Calculated properties

Cd1 S2 Zn1 (P-4m2, #115) (-4.5% axial strain along [100] at fixed cross-section) was studied in MACE-MPA-0 (machine-learned potential) (remark: without LO-TO splitting), where its highest optical phonon frequency at Γ equals 312 cm-1.

Within MACE-MPA-0 (machine-learned potential), C4 Ta1 Zr3 (P-6m2, #187) (remark: without LO-TO splitting) is found to have a highest optical phonon frequency at Γ of 541 cm-1.

anatase (TiO2) (under uniaxial strain of +2% in the [110] direction) was studied in Buckingham (force field) (remark: without LO-TO splitting), where its highest optical phonon frequency at Γ equals 817 cm-1. When unstrained TiO2 (anatase, I41/amd) is measured, the highest zone-centre phonon is 639 cm⁻¹ (powder, Raman).

Within PBEsol, Pb1 S1 Se1 Zn1 (P3m1, #156) (remark: without LO-TO splitting) is found to have a highest optical phonon frequency at Γ of 286 cm-1.